{"compound": "Ag12Ga3Sn", "space_group": "P4/mmm", "method": "PET-OMat-S (machine-learned potential)", "formation energy from the elements [eV atom⁻¹]": -0.01}
{"compound": "Os2Fe4GaSn", "space_group": "Amm2", "system": "-1.2% equibiaxial strain in (010)", "method": "LAK", "electronic density of states near the Fermi level (within about 0.2 eV) [states/eV per atom]": 0.428, "spin polarisation in the vicinity of the Fermi level [%]": -20.50, "maximum spin magnetic moment on a single atom [μ_B]": 2.884}
{"compound": "Pd3In2", "space_group": "P-3m1", "method": "PET-OMat-S (machine-learned potential)", "formation energy from the elements [eV atom⁻¹]": -0.38}
{"compound": "FrRb2TaTe4", "space_group": "I-42m", "system": "I222 order", "method": "HSE", "calculated band gap [eV]": 2.09}
{"compound": "Sr2Cr3O5", "space_group": "Cmmm", "method": "GGA-PBEsol", "total magnetic moment per atom [μB/atom]": 0.98}
{"compound": "TaNb3C4", "space_group": "P2_1/m", "system": "at a pressure of 3 GPa", "method": "WC", "calculated band gap [eV]": 0.00}
{"compound": "Pb5SSe4", "space_group": "C2/m", "method": "PET-MAD-S 1.6 (machine-learned potential)", "remark": "without LO-TO splitting", "highest-frequency Γ mode without LO–TO splitting [cm^-1]": 177}
{"compound": "C5H4N2Se2", "space_group": "P2_1/m", "system": "-1% equibiaxial strain in (010)", "method": "rVV10", "calculated band gap [eV]": 0.00}
{"compound": "WCoPt6", "space_group": "Fmmm", "method": "HSE", "electronic density of states near the Fermi level (within about 0.2 eV) [states/eV per atom]": 0.381, "spin polarisation in the vicinity of the Fermi level [%]": 1.21, "maximum spin magnetic moment on a single atom [μ_B]": 2.486}
{"compound": "C4H4N8O2", "space_group": "P2_1/c", "system": "at a pressure of 4.5 GPa", "method": "r²SCAN+D3(BJ)", "cell parameter a [Å]": 7.361, "b-axis length [Å]": 6.114, "cell parameter along the c axis [Å]": 7.277, "density [g/cm3]": 2.145, "mean nearest-neighbour distance [Å]": 1.168, "minimum first-shell coordination distance d_min of C [Å]": 1.071, "observed": "C4H4N8O2 (P21/c): a = 7.581, b = 6.325, c = 7.891 Å (single crystal, 153 K, single-crystal X-ray diffraction, on the paper's own axes)"}
{"compound": "PH4Br", "space_group": "P4/nmm", "method": "rev-vdW-DF2", "hole effective mass (harmonic mean over directions) [mₑ]": 1.982}
{"compound": "CdHg3S2Te2", "space_group": "R3m", "system": "[1-100] axis strained by +2%, remaining dimensions unchanged", "method": "HSE", "calculated band gap [eV]": 0.00}
{"compound": "Co5Pd2", "space_group": "C2/m", "method": "r²SCAN", "calculated band gap [eV]": 0.00}
{"compound": "C6Br6", "space_group": "P2_1/c", "system": "same cell size and shape as C6Cl6", "method": "r²SCAN+D3(BJ)", "Hill shear modulus [GPa]": 16.15, "E_VRH [GPa]": 42.18, "Poisson's ratio (Voigt–Reuss–Hill average)": 0.306}
{"compound": "CaAlGe", "space_group": "P-6m2", "method": "PET-OMAD-S (machine-learned potential)", "volume per atom [Å^3/atom]": 22.2}
{"compound": "In2Ga2Te3Se3", "space_group": "Cm", "method": "r²SCAN", "electron band mass [mₑ]": 0.13}
{"compound": "rock-salt SrO", "method": "optB88-vdW", "calculated band gap [eV]": 3.32, "observed": "band gap = 5.9 eV (rock-salt)"}
{"compound": "CSe2", "space_group": "P4_2/mnm", "system": "at a pressure of 2 GPa", "method": "r²SCAN+rVV10", "cell parameter a [Å]": 5.123, "cell parameter along the c axis [Å]": 5.717, "density [g/cm3]": 3.762, "mean nearest-neighbour distance [Å]": 1.687, "average first-shell bond length around the Se site [Å]": 1.687}
{"compound": "TaNbVWTe8", "space_group": "Cm", "method": "HSE", "electronic density of states near the Fermi level (within about 0.4 eV) [states/eV per atom]": 0.210, "spin polarisation in the vicinity of the Fermi level [%]": -10.48, "maximum spin magnetic moment on a single atom [μ_B]": 1.891}
{"compound": "Sc4ZnCuGa2", "space_group": "P4/mmm", "method": "SevenNet-0 (machine-learned potential)", "Hill shear modulus [GPa]": 15.82, "E_VRH [GPa]": 44.62, "elastic modulus C11 [GPa]": 109.6, "elastic modulus C12 [GPa]": 61.65, "elastic modulus C13 [GPa]": 76.82, "elastic modulus C33 [GPa]": 93.85}
{"compound": "Lu2Mo2C3", "space_group": "C2/m", "system": "+0.75% equibiaxial strain in (001)", "method": "DFT-LDA", "calculated band gap [eV]": 0.00}
{"compound": "Cu2O", "space_group": "Imma", "method": "RPA@r²SCAN", "formation energy from the elements [eV atom⁻¹]": -0.41, "observed": "Cu2O (cubic, Pn-3m): formation enthalpy = -168.6 kJ/mol"}
{"compound": "Pb2Cd2S3Te", "space_group": "Amm2", "method": "r²SCAN", "calculated band gap [eV]": 1.18}
{"compound": "Y6CP2S3", "space_group": "C2/m", "system": "applied [100]–[010] shear of +3%", "method": "r²SCAN", "mean nearest-neighbour distance [Å]": 2.668, "minimum first-shell coordination distance d_min of S [Å]": 2.763, "longest S–X distance (X = first-shell neighbor) [Å]": 2.983}